Computed values

LDA gives a nanosheet of manganese phosphorus triselenide (MnPSe$_{3}$) (C2/m, No. 12) (1 layer) a net spin moment of 0.94 μB per atom. r2SCAN predicts that the (10$\bar{1}$0) surface plane of Rh-Co compound RhCo (R$\bar{3}$m, No. 166) (3.8 Å film) has a net spin moment of 1.66 μB per atom. PBEsol predicts that the (110) surface plane of chromium titanium zirconium nitride CrTi$_{3}$ZrN$_{5}$ (I4mm, No. 107) (8.6 Å film) has a net spin moment of 0.26 μB per atom. rev-vdW-DF2 predicts that the Fe-Co-Ni compound FeCoNi (P3m1, No. 156) has a net spin moment of 1.53 μB per atom. In experiments on Fe0.333Co0.333Ni0.333 (alloy, Fm-3m), the saturation moment per atom is 1.702 μB (5 K, SQUID magnetometry). PBE predicts that the Co-Cu compound CoCu (P$\bar{6}$m2, No. 187) has a net spin moment of 0.82 μB per atom. PBEsol gives the Fe-Co-Au compound Fe$_{2}$CoAu (Pmmm, No. 47) a net spin moment of 1.71 μB per atom. BLYP predicts that NiAs-type chromium(II) selenide (remark: not the ground state) has a net spin moment of 1.92 μB per atom. PBEsol gives dicesium hexachloroiridate (Fm-3m) a net spin moment of 0.11 μB per atom. LDA gives the Ti-Fe-Co compound Ti$_{2}$FeCo (P4/mmm, No. 123) a net spin moment of 0.00 μB per atom. PBEsol gives the Ti-V-Co-Sn compound TiV$_{3}$Co$_{8}$Sn$_{4}$ (Pm$\bar{3}$m, No. 221) (remark: doubtful: the smearing may have much effect on the result) a net spin moment of 0.67 μB per atom. PBEsol predicts that the (11$\bar{2}$0) surface plane of Fe-Co-Ni compound Fe$_{3}$Co$_{2}$Ni (P$\bar{3}$m1, No. 164) (8.0 Å film) has a net spin moment of 2.14 μB per atom. PBEsol gives a (001) thin film of chromium dioxide (CrO$_{2}$) (about 7 Å thick) a net spin moment of 0.67 μB per atom. PBEsol predicts that a (110)-oriented B2 CoFe surface (10.0 Å film) has a net spin moment of 2.24 μB per atom. AM05 gives a (100)-oriented Ba$_{2}$Mn$_{2}$OSe$_{2}$F$_{2}$ surface (I4/mmm, No. 139) (6.4 Å film) a net spin moment of 0.91 μB per atom. LDA gives the (11$\bar{2}$0) surface plane of sodium chromium selenide NaCrSe$_{2}$ (R$\bar{3}$m, No. 166) (7.4 Å film) a net spin moment of 0.75 μB per atom. revPBE predicts that Fe$_{5}$Co$_{2}$MnPtNi (Pm, No. 6) has a net spin moment of 2.22 μB per atom.